1. HfSn2S5Se in Cm, no. 8, uniaxial strain ε = -3% along [001]: DFT-r2SCAN calculated band gap 0.88 eV
2. Zn3Pb3Se5Te in P3m1, on the lattice of Zn3Hg3Se5Te: DFT (LDA) calculated band gap 0.31 eV
3. CsSnSbBr6 in P312, no. 149: DFT-HSE06 calculated band gap 3.23 eV
4. FeRu3Pt4 in I4/mmm: DFT-HSE06 (remark: not the ground state) calculated band gap 0.00 eV
5. PbSn3Te3Se in Amm2, no. 38: HISS calculated band gap 0.27 eV
6. hafnium sulfide HfS2 in Pbca, no. 61: DFT-r2SCAN calculated band gap 1.57 eV [experiment: HfS2 (1T octahedral layered, P-3m1): band gap 1.96 eV]
7. chalcopyrite CdGeAs2, shear strain of +3.6% between the [001] and [110] directions: B1WC calculated band gap 0.35 eV [experiment: unstrained CdGeAs2 (chalcopyrite, I-42d): band gap 0.55 eV]
8. TiSn2Se6 in C2/m, on the lattice of ZrSn2Se6: HSE06+D3(BJ) calculated band gap 0.46 eV
9. GeNb2SiSb2 in P-4m2: WC calculated band gap 0.00 eV
10. magnesium silver antimonide MgAgSb in P6_3mc, no. 186: DFT-HSE06 calculated band gap 0.00 eV [experiment: MgAgSb (I-4c2): band gap 0.16 eV (estimate from experiment)]
11. intermetallic TiRhPdCu in Pmmm, no. 47: DFT (LDA) calculated band gap 0.00 eV
12. intermetallic ScAgGa in P-6m2, no. 187, uniaxial strain ε = +0.75% along [1-100]: DFT-HSE06 calculated band gap 0.00 eV
13. intermetallic Mg2ScAu in P4mm, no. 99: WC calculated band gap 0.00 eV
14. cesium titanium bromide Cs2TiBr6 in Fm-3m, no. 225, using the Cs2ZrBr6 cell parameters: SCAN calculated band gap 1.87 eV [experiment: unstrained Cs2TiBr6 (Fm-3m): band gap 1.8 eV (quasi-direct)]
15. lithium iron oxide LiFeO2 in P2/c, no. 13: DFT-PBEsol calculated band gap 0.50 eV
16. intermetallic VCrW in I4mm, no. 107: SCAN+rVV10 calculated band gap 0.00 eV
17. Cd2Zn3STe4 in R3m, no. 160: DFT-HSE06 calculated band gap 1.06 eV
18. Y2SeO5 in Aem2, no. 39: HSE06+D3(BJ) calculated band gap 4.72 eV
19. intermetallic TaVCu6Zn4 in I4/mmm, no. 139, shear strain of +1.2% between the [110] and [001] directions: DFT-r2SCAN calculated band gap 0.00 eV
20. yttrium iron silicide YFe2Si2 in I4/mmm, no. 139: PBEsol+DMFT calculated band gap 0.00 eV
21. Cs3KH4O4 in P1, no. 1: DFT-HSE06 calculated band gap 5.29 eV
22. Co8B3C in P422, no. 89: DFT-r2SCAN calculated band gap 0.00 eV
23. Sn2SiGeSe8 in P-1, no. 2: BEEF-vdW (remark: doubtful: the gap is so narrow that the bands may be crossed or inverted) calculated band gap 0.09 eV
24. MgCd3SeTe3 in Amm2, no. 38: WC calculated band gap 0.62 eV
25. Ti2SnS2Se4 in P3m1, no. 156, using the Hf2SnS2Se4 cell parameters: r2SCAN+D3(BJ)-ATM calculated band gap 0.31 eV
26. HfTiGe2O8 in I-4, no. 82: LDA+U calculated band gap 2.93 eV
27. sodium magnesium arsenide NaMgAs in F-43m, no. 216: DFT-HSE06 calculated band gap 1.71 eV
28. cobalt gallium germanide Co2GaGe in Fm-3m, no. 225, (001) plane strained biaxially by +4.5%: DFT-HSE06 calculated band gap 0.00 eV
29. In2AlPSb2 in P3m1, no. 156, using the In2AlAsSb2 cell parameters: DFT-PBEsol calculated band gap 0.00 eV
30. platinum sulfide PtS2 in R-3m, no. 166, (0001) plane strained biaxially by -3.6%: r2SCAN+D3(BJ) calculated band gap 1.10 eV [experiment: unstrained PtS2 (P-3m1): band gap 0.95 eV (layer-type structure)]
31. intermetallic Ti3Ta2Zn in Cmmm, no. 65: DFT-r2SCAN calculated band gap 0.00 eV
32. titanium hafnium tungsten carbide TiHfWC3 in Imm2, no. 44: DFT-HSE06 calculated band gap 0.00 eV